First-principles data

According to DFT (r2SCAN), chalcopyrite ZnSnAs<sub>2</sub> has a ρ of 5.480 g/cc, a mean distance to the closest neighbouring atom of 2.505 Å, a unit cell dimension a of 5.864 Å, a lattice parameter c of 11.77 Å and a mean As–neighbor distance (4 nearest neighbors) of 2.545 Å. In the lab, ZnSnAs2 (I-42d) shows a density of 5.53 g/cm³ (298 K, pycnometry) and a = 5.851, c = 11.704 Å (chalcopyrite, 298 K). At the PET-OMat-S (machine-learned potential) level, trigonal InGaSb<sub>2</sub> (P3m1, no. 156) shows an enthalpy of formation of -0.10 eV per atom. According to PBE+D3(BJ), a freestanding sheet of BiSbSe<sub>2</sub>Te has a unit cell dimension a of 4.142 Å, a mean distance to the closest neighbouring atom of 2.899 Å and a vertical height h between the lowest and highest atoms of 7.256 Å. At the PET-OMat-S+D3(BJ) (machine-learned potential) level, orthorhombic AsSI (Pnma, no. 62) shows an enthalpy of formation of -0.37 eV per atom. According to hybrid DFT (HSE06), a sheet of InTe (two layers, turned 180°, Te over In) has a calculated electronic band gap of 1.57 eV. According to DFT-LDA, orthorhombic CuNi<sub>2</sub>Ge<sub>2</sub> (Pmma, no. 51) has an electronic DOS in a window of about ±0.4 eV centered on the Fermi energy of 0.484 states/eV per atom. At the DFT (r2SCAN) level, monoclinic Ti<sub>2</sub>Zr<sub>2</sub>SiGe (C2/m, no. 12) (2/2 SL) shows an electronic DOS in a window of about ±0.4 eV centered on the Fermi energy of 1.085 states/eV per atom. At the DFT-LDA level, Pt shows an electronic DOS in a window of about ±0.4 eV centered on the Fermi energy of 1.498 states/eV per atom, a direction-averaged ω<sub>p</sub> of 8.902 eV and a ⟨ρλ⟩ (orientational average) of 3.441 10⁻¹⁶ Ω m². Experimentally, it has a plasma energy of 5.15 eV (Drude fit by eye to infrared optical constants). At the hybrid DFT (HSE06) level, a freestanding sheet of InSe shows an ionization energy of 6.51 eV. At the PBE+D3(BJ) level, a freestanding sheet of BiSbTe<sub>3</sub> shows a calculated electronic band gap of 0.83 eV. According to DFT (PBEsol), hexagonal Cs<sub>2</sub>MgCdBr<sub>6</sub> (P-6m2, no. 187) (2/2 SL) has an average volume per atom of 32.9 A^3/atom. According to HSE06+D3(BJ), a sheet of SnS2 (two layers, parallel, S over Sn) has an E<sub>vac</sub> − E<sub>CBM</sub> of 5.13 eV.